First-principles data

PET-OMat-S+D3(BJ) (machine-learned potential) run on CuAsSeTe (R-3m, no. 166) finished: formation energy = 0.01 eV atom⁻¹
HSE06 hybrid DFT run on TiAlTa2O8 (I-4, no. 82), at the lattice parameters of YAlTa2O8 finished: maximum site-projected spin moment = 0.875 μ_B
r2SCAN meta-GGA run on IrCo11 (P-62m, no. 189) finished: formation energy = 0.00 eV atom⁻¹
PBEsol+SOC run on MnFe3PdNi5 (Pmm2, no. 25) finished: calculated Eg = 0.00 eV
DFT (PBEsol) run on TaPd2In (P4/mmm) finished: formation energy = -0.31 eV atom⁻¹
r2SCAN meta-GGA run on NiAs-type vanadium monosulfide finished: atomic volume = 13.2 Å³/atom; vs experimental value: volume 14.21 Å³/atom (diffraction)
PET-OMAD-S (machine-learned potential) run on Pt7Cu (Fm-3m, no. 225), external pressure of 2.5 GPa finished: atomic volume = 14.5 Å³/atom; vs experimental value: Pt7Cu (Fm-3m) at ambient pressure: volume 14.77 Å³/atom (diffraction)
HSE06 hybrid DFT run on Ti2NiZn5 (I4/mmm, no. 139) finished: formation energy = -0.16 eV atom⁻¹
r2SCAN meta-GGA run on Co2CuPtPd2Si6 (Pm, no. 6) (remark: doubtful: the cells may differ in a second way, such as a distortion that only some of them made, so their differences needn't come from the stated change) finished: atomic volume = 14.4 Å³/atom
PET-OMAD-S (machine-learned potential) run on ScPt2Cu (P4/mmm, no. 123) finished: atomic volume = 14.8 Å³/atom
DFT (PBEsol) run on LiNbO3-type magnesium titanate, under biaxial strain of +2% in the (0001) plane, other dimensions fixed (remark: doubtful) finished: electron band mass = 1.95 m0
DFT (PBEsol) run on Cd2HgZnSe4 (Pm, no. 6) finished: atomic volume = 26.9 Å³/atom
DFT (PBEsol) run on Ba3GeO4 (P4/mmm, no. 123) finished: mh* (harmonic average over directions) = 0.376 m0, median energy of optical transitions = 5.038 eV
r2SCAN meta-GGA run on IrPt4Ag3 (P3m1), +1.5% biaxial strain in the (0001) plane finished: DOS within ~0.2 eV of EF = 0.954 states/eV per atom, spin polarization P close to the Fermi level = -14.09 %
MACE-MPA-0 (machine-learned potential) run on Cs2LiOsC6N6 (Fm-3m, no. 225) finished: atomic volume = 19.9 Å³/atom
DFT (PBEsol) run on Cd3STe2 (P3m1) finished: unit cell dimension a = 4.435 Å, c lattice constant = 21.79 Å, density = 5.590 g/cc, average nearest-neighbor distance ⟨dNN⟩ = 2.667 Å
DFT (PBEsol) run on Ag4SiGeS6 (Cm, no. 8), external pressure of 8 GPa finished: atomic volume = 18.3 Å³/atom
r2SCAN meta-GGA run on YCo2Si2 (I4/mmm, no. 139), external pressure of 5 GPa finished: change in cell volume = -2.947 %
rigid-ion Morse (force field) run on ZnSiO3 (R-3c) finished: atomic volume = 8.8 Å³/atom; vs experimental value: ZnSiO3 (C2/c): volume 11.05 Å³/atom (diffraction)
r2SCAN meta-GGA run on Ti2SiGeO8 (Pmma, no. 51) finished: atomic volume = 9.5 Å³/atom
BEEF-vdW run on SrSc2InGe (I4mm) finished: formation energy = -0.40 eV atom⁻¹
DFT (PBEsol) run on Au4Cu3Hg (I4/mmm, no. 139) (remark: without LO-TO splitting) finished: top zone-centre optical mode = 198 cm⁻¹
HSE06+D3 run on Mg3Sn2ZnO6 (P4mm, no. 99), external pressure of 4.5 GPa finished: unit cell dimension a = 3.829 Å, c lattice constant = 11.46 Å, density = 4.661 g/cc, average nearest-neighbor distance ⟨dNN⟩ = 2.006 Å, shortest bond length from O to its first coordination sphere = 1.919 Å, maximum distance from O to its first-shell neighbors = 2.185 Å
r2SCAN meta-GGA run on MgYRh2Si2 (P-3m1, no. 164) finished: C33 = 183.4 GPa, C44 = 63.28 GPa, VRH Poisson's ratio = 0.272, polycrystalline P-wave velocity = 5.842 km/s, aggregate shear-wave velocity VS = 3.271 km/s, elastic Debye temperature θD = 423.4 K